NaMn3Si3 in P63/m was studied in r2SCAN meta-GGA, where its bulk modulus equals 79 GPa.

Within r2SCAN+D4, Sb2TeSe2 in P-3c1 is found to have a bulk modulus of 26 GPa.

Within r2SCAN+rVV10, As6 Pd1 Ru1 in Pn-3, No. 201 is found to have a bulk modulus of 125 GPa.

Within r2SCAN meta-GGA, Al1 B4 Li1 O12 Sn2 in R-3, No. 148 is found to have a bulk modulus of 129 GPa.

Co4 Fe5 Si1 in R-3m, No. 166 was studied in r2SCAN meta-GGA, where its bulk modulus equals 217 GPa.

Within r2SCAN+rVV10, La1 N3 O1 Th2 in Pnma, No. 62 is found to have a bulk modulus of 133 GPa.

Within r2SCAN+rVV10, ordered PbMg0.5Cd0.5TeO6 in P-3, No. 147 is found to have a bulk modulus of 118 GPa.

Ba1 Cd2 Pd2 in I4/mmm, No. 139 was studied in r2SCAN meta-GGA, where its bulk modulus equals 62 GPa.

Fe1 Ni3 in I4/mmm, No. 139 was studied in r2SCAN meta-GGA, where its bulk modulus equals 208 GPa.

Within r2SCAN meta-GGA, Ge2 Os5 Ti3 in R-3m, No. 166 is found to have a bulk modulus of 274 GPa.

Cl1 Cu4 S1 Te2 in I-42m, No. 121 was studied in r2SCAN meta-GGA, where its bulk modulus equals 60 GPa.

Ni4 Sb1 Sn3 Zr4 in P-43m, No. 215 was studied in r2SCAN meta-GGA, where its bulk modulus equals 133 GPa.

Within DFT (PBEsol), Ge16 Hf6 Sc1 Ta1 in C2, No. 5 is found to have a bulk modulus of 123 GPa.

Within r2SCAN meta-GGA, Au2 Ba2 Pt1 in Cmce, No. 64 is found to have a bulk modulus of 60 GPa.

Within r2SCAN meta-GGA, C1 Lu1 Os2 Si1 in Cmcm, No. 63 is found to have a bulk modulus of 228 GPa.

In the lab, As1 B1 O4 (I-4) shows a bulk modulus of 49 GPa (powder, high-pressure X-ray diffraction). Within r2SCAN meta-GGA, As1 B1 O4 in C2221, No. 20 is found to have a bulk modulus of 51 GPa.